Computed values

[HSE06+D3] LiIO3 (space group P6_3): ion-clamped dielectric constant = 3.44; vs experiment: electronic permittivity 3.06 (along c, measured optical dielectric tensor)
[DFT (r2SCAN)] half-Heusler LiCdP: mean atomic volume = 19 Å^3/atom
[PBE+D3] Na2MnGe2Se6 (space group I4/mcm) (remark: D3 may have made this false): formation energy from the elements = -0.6 eV atom⁻¹
[r²SCAN+D4] WB4 (space group P6_3/mmc): shear modulus (isotropic average) = 234 GPa, aggregate Young's modulus = 561 GPa, orientation-averaged Poisson's ratio = 0.198, C11 = 591 GPa, C12 = 122 GPa, C13 = 102 GPa
[DFT (r2SCAN)] tetragonal BiOBr (space group P4/nmm) (remark: the highest of several in any direction): νLO(Γ) = 522 1/cm
[DFT (PBE)] Rb3Nb2AsSe11 (space group Cc): unit-cell edge length a = 15.392 Å, unit-cell parameter b = 13.943 Å, c-axis lattice parameter = 10.207 Å, interaxial angle β = 97.82 deg
[PBE+D3, Reuss's bound, as under hydrostatic pressure] TiOCl (space group Pmmn): K0 = 28 GPa; vs experiment: bulk modulus 31 GPa (orthorhombic layered oxyhalide, ambient-pressure phase, 300 K, synchrotron x-ray powder diffraction)
[DFT (LDA)] chalcostibite CuSbS2 (space group Pnma) (remark: of the electrons alone, at long wavelengths): refractive index n = 3.96, Δn = 0.205
[PBE+D3] SrMn2As2 (space group P-3m1) (remark: in its own antiferromagnetic order): total magnetic moment per atom = 0.0 μB per atom
[optB86b-vdW] inverse spinel NiFe2O4 (space group Imma) (remark: in the model cell's axes, which needn't be the real crystal's): C11 = 265 GPa, C12 = 127 GPa, C13 = 139 GPa, C33 = 250 GPa, C44 = 64.0 GPa, C66 = 51.4 GPa
[r²SCANh] Cr2O3 (space group R-3c): mean atomic volume = 10 Å^3/atom; vs experiment: volume 9.64 Å³/atom (diffraction)
[revPBE] Gd3Ga5O12 (space group Ia-3d): C33 = 231 GPa, C44 = 78.0 GPa, C66 = 78.0 GPa; vs experiment: C44 90.4 GPa (garnet)